{"compound": "InAuN2", "space_group": "R-3m", "method": "PET-MAD-S 1.6 (machine-learned potential)", "volume [Å³ per atom]": 13}
{"compound": "MgCo6Ge6", "space_group": "P6/mmm", "experiment": "volume = 13.27 Å³/atom (diffraction)", "method": "DFT (PBEsol)", "volume [Å³ per atom]": 13}
{"compound": "ordered In₀.₅Al₀.₅P", "space_group": "R3m", "method": "r²SCAN+rVV10", "volume [Å³ per atom]": 23}
{"compound": "BaFe2P2", "space_group": "I4/mmm", "system": "-2% biaxial strain in the (100) plane", "experiment": "unstrained BaFe2P2 (I4/mmm): volume = 18.35 Å³/atom (diffraction)", "method": "PET-OMat-S (machine-learned potential)", "volume [Å³ per atom]": 18}
{"compound": "magnesium monoxide", "space_group": "P4/mmm", "experiment": "MgO (Fm-3m): volume = 9.35 Å³/atom (300 K, diffraction)", "method": "rVV10", "volume [Å³ per atom]": 16}
{"compound": "Ni₂PdCoSi₈", "space_group": "Cm", "system": "pressurized to 1.5 GPa", "method": "DFT (PBEsol)", "volume [Å³ per atom]": 13}
{"compound": "Zn₂Cd₄Se₃Te₃", "space_group": "Cm", "system": "under uniaxial strain of -1.2% in the [010] direction", "method": "Stillinger-Weber (force field)", "volume [Å³ per atom]": 29}
{"compound": "rock-salt SrO", "space_group": "Fm-3m", "experiment": "volume = 14.99 Å³/atom (diffraction)", "method": "DFT (PBEsol)", "volume [Å³ per atom]": 17}
{"compound": "ordered Zr₀.₅Ti₀.₅Cu", "space_group": "Amm2", "system": "biaxially strained by +1.6% in the (100) plane", "method": "DFT (PBEsol)", "volume [Å³ per atom]": 16}
{"compound": "orthorhombic tridymite (silicon(IV) oxide)", "space_group": "C222₁", "system": "under uniaxial strain of -0.75% in the [100] direction", "experiment": "unstrained SiO2 (C2221): volume = 15.08 Å³/atom (diffraction)", "method": "DFT (PBE)", "volume [Å³ per atom]": 16}
{"compound": "AlTaO4", "space_group": "P-4m2", "system": "at 4 GPa", "experiment": "AlTaO4 (C2/m) at ambient pressure: volume = 11.73 Å³/atom (diffraction)", "method": "DFT (PBE)", "volume [Å³ per atom]": 10}
{"compound": "Nb₂ScLaO₈", "space_group": "I4̄", "system": "under uniaxial strain of +1.5% in the [001] direction", "method": "MACE-MPA-0 (machine-learned potential)", "volume [Å³ per atom]": 13}
{"compound": "ordered In₀.₅Ga₀.₅Te", "space_group": "P3m1", "method": "r²SCAN+D3(BJ)", "volume [Å³ per atom]": 33}
{"compound": "WC-type molybdenum mononitride", "experiment": "MoN (P63mc): volume = 10.01 Å³/atom (diffraction)", "method": "rSCAN", "volume [Å³ per atom]": 10}
{"compound": "tetradymite-type Bi₂SeTe₂", "space_group": "R3̄m", "method": "PBE+D3(BJ)", "volume [Å³ per atom]": 32}
{"compound": "AuAgS", "space_group": "Fddd", "system": "biaxially strained by -2.4% in the (001) plane", "method": "PET-OMat-S (machine-learned potential)", "volume [Å³ per atom]": 21}
{"compound": "MoW₂S₆", "space_group": "P3m1", "method": "rVV10", "volume [Å³ per atom]": 19}
{"compound": "W₅GeSi₂", "space_group": "Ima2", "system": "biaxially strained by +2.4% in the (100) plane", "method": "PET-MAD-S 1.6 (machine-learned potential)", "volume [Å³ per atom]": 15}
{"compound": "Ni₃Co₃Mg₂C₂", "space_group": "P4̄m2", "method": "MACE-MPA-0 (machine-learned potential)", "volume [Å³ per atom]": 11}
{"compound": "ordered In₀.₈Ga₀.₂P", "space_group": "Cm", "system": "biaxially strained by +1.5% in the (010) plane", "method": "DFT (LDA)", "volume [Å³ per atom]": 24}
{"compound": "c-elemental silicon", "experiment": "volume = 20.02 Å³/atom (298 K, diffraction)", "method": "optB86b-vdW", "volume [Å³ per atom]": 20}
{"compound": "L12 NbCo3", "space_group": "Pm-3m", "system": "at 7.5 GPa", "method": "DFT (PBE)", "volume [Å³ per atom]": 12}
{"compound": "NaBiO2", "space_group": "R-3m", "experiment": "NaBiO2 (C2/c): volume = 15.60 Å³/atom (diffraction)", "method": "MACE-MPA-0 (machine-learned potential)", "volume [Å³ per atom]": 16}
{"compound": "InGa2P3", "space_group": "Cmc21", "system": "+1% uniaxial strain along [100]", "method": "PET-OMAD-S (machine-learned potential)", "volume [Å³ per atom]": 22}